Compound  Space group  Case  Functional  Remark  Cell volume per atom [Å³ per atom]  experiment
MoSSe  P-6m2  ordered, space group P-6m2, 35% unlike pairs  PET-OMat-S+D3(BJ) (machine-learned potential)  -  19  -
ZrTiN2  R-3m  at 10 GPa  PET-OMat-S (machine-learned potential)  -  10  -
Ba2ZrTiO6  Fm-3m  at 5 GPa  PBE  -  14  -
CsCl-type ZrRu  -  external pressure of 10 GPa  revPBE  -  17  ZrRu (Pm-3m) at ambient pressure: volume 17.21 Å³/atom (diffraction)
Mg2Zn2S3Se  P3m1  -  PW91  -  22  -
Li3SbO4 (lithium orthoantimonate)  I4/mmm  +2.4% biaxial strain parallel to (001)  vdW-DF-cx  -  10  unstrained Li3SbO4 (P2/c): volume 9.49 Å³/atom (293 K, diffraction)
Fe2AlO4 spinel  Fd-3m  -  PBEsol  -  10  -
SiNbN2  I41/amd  -  PBE  -  10  -
HfVW2Si4  Pmm2  -  PBEsol  -  15  -
ZnGeAs2 (zinc germanium arsenide)  R3m  -  PBEsol  -  23  ZnGeAs2 (I-42d): volume 22.40 Å³/atom (diffraction)
BaAl2SnO6  I-42m  -  rigid-ion Morse (force field)  -  11  -
ordered Mg0.75Zn0.25S  P-6m2  -  PBEsol  -  20  -
AlTaO4  C2/m  -1% biaxial strain in the (001) plane  SevenNet-0 (machine-learned potential)  -  12  unstrained AlTaO4 (C2/m): volume 11.73 Å³/atom (diffraction)
TiSi3O8  C2  -  LDA  -  15  -
ordered Cs0.5Li1.5S  P-3m1  -2% biaxial strain parallel to (0001)  r2SCAN  doubtful  32  -
ordered W0.25Mo0.75Se2  P-6m2  -  PBE+D3(BJ)  -  20  -
TaCr2MoN4  Pmm2  -  PBEsol  -  9  -
KNiGa3O6  P-1  -  PBE+U  -  17  -
WCS  C2/m  external pressure of 5 GPa  r2SCAN  -  12  -
Sn3GeTe4  R3m  -  PET-MAD-S 1.6 (machine-learned potential)  -  32  -
Cr2NbN3  Immm  -  PBEsol  -  9  -
Mg6ZnO7  R-3m  -0.8% [0001] uniaxial strain  PBE  -  10  -
Tl2Ga2Se3Te  P3m1  -  PBE+D3(BJ)  -  29  -
AsNbO4  Pmn21  +2.4% [001] uniaxial strain  PBE+D3(BJ)  -  15  -